Computed values

compound	symmetry	case	functional	remark	calculated smallest direct gap [eV]	experiment
ZnAl₂P₂I₂	Fmm2	-	HSE06	-	2.082	-
InAlN2	I-42d	(110) surface, 8.2 Å film	LDA	-	1.050	Al0.5In0.5N (alloy, wurtzite, P63mc): optical gap = 2.56 eV (film, sputtered on sapphire, degenerate n-type 10^20-10^21 cm-3, Burstein-Moss shifted)
In₂AlAs₂Sb	Imm2	(010)-oriented surface, slab thickness = 8.6 Å	HSE06	-	1.419	-
AlTaO₄	C2/m	(001)-oriented surface, slab thickness = 6.2 Å	r2SCAN	-	4.790	-
Ge₂N₂O	Cmc2₁	(010)-oriented surface, slab thickness = 11.7 Å	PBE	-	1.740	-
In₂WO₆	P4₂/mnm	(001)-oriented surface, slab thickness = 19.3 Å	HSE06	-	2.684	-
γ-Y₂Si₂O₇	-	-	PBE	-	5.114	-
GaAlSe₃	Cm	-	HSE06@PBE	-	1.656	-
RbAu	Pm-3m	-	HSE06@PBE	-	2.024	-
MgHgZn₂S₄	P3m1	(112̄0)-oriented surface, slab thickness = 9.8 Å	PBEsol	-	1.780	-
CdF₂	-	(111) film, slab thickness of about 10 Å	HSE06@PBE	-	5.399	-
rock-salt LiCl	Fm-3m	-	RPBE	-	6.432	band gap = 9.4 eV
InSe	R3m	sheet, 2 layers	PBE0@PBE	-	2.359	bulk InSe (rhombohedral, R3m): smallest direct gap = 1.35 eV
WMoO6	Pmc21	sheet, 1 layer	PBE0@PBE	-	4.383	-
CdSe₂O₅	C2/c	(001)-oriented surface, slab thickness = 5.2 Å	PBEsol+D3	-	3.194	-
WSSe	R3m	sheet, 4 layers	RPBE	doubtful: the gap is so narrow that the bands may be crossed or inverted	0.224	WSSe (alloy, P63/mmc): optical gap = 1.77 eV (1 layer, micro-photoluminescence peak)